Calculated properties

With PET-OMat-S (machine-learned potential), we obtain for rhombohedral Si2HfMo2N5 (space group R3m, No. 160) an atomic volume of 9.6 Å3/atom.
Calculations on orthorhombic ordered Zr0.75Ti0.25Se2 (space group Pmm2, No. 25) with PBE+U yield an atomic volume of 23.9 Å3/atom.
Calculations on Si2CGe (space group P3m1) (-1.2% uniaxial strain along [0001]) with PBEsol yield an atomic volume of 15.0 Å3/atom.
Calculations on trigonal ordered CdS0.125Se0.5Te0.375 (space group P3m1, No. 156) with Stillinger-Weber (force field) yield an atomic volume of 29.5 Å3/atom.
With r2SCAN, we obtain for AlB2-type vanadium diboride (space group P6/mmm, No. 191) an atomic volume of 7.8 Å3/atom. In the lab, it shows a volume of 7.82 Å³/atom (diffraction).
With r2SCAN, we obtain for C11b Cr2Al (space group I4/mmm, No. 139) an atomic volume of 12.3 Å3/atom.
With PBEsol, we obtain for orthorhombic GaVS4 (space group Cmmm, No. 65) (at 7.5 GPa) an atomic volume of 17.2 Å3/atom.
With MACE-MPA-0 (machine-learned potential), we obtain for tetragonal aluminum phosphate (space group I-4, No. 82) an atomic volume of 16.4 Å3/atom. As measured, AlPO4 (I-4) has a volume of 12.94 Å³/atom (diffraction).
With PET-OMat-S (machine-learned potential), we obtain for trigonal GaB5P6 (space group P31m, No. 157) an atomic volume of 13.0 Å3/atom.
Calculations on tetragonal TiTaRuCu (space group P4mm, No. 99) with PBE yield an atomic volume of 15.1 Å3/atom.
Calculations on PbIn (space group R-3m) with PBEsol yield an atomic volume of 27.8 Å3/atom.
Calculations on monoclinic Nb4SiCN2 (space group C2/m, No. 12) with LDA yield an atomic volume of 13.0 Å3/atom.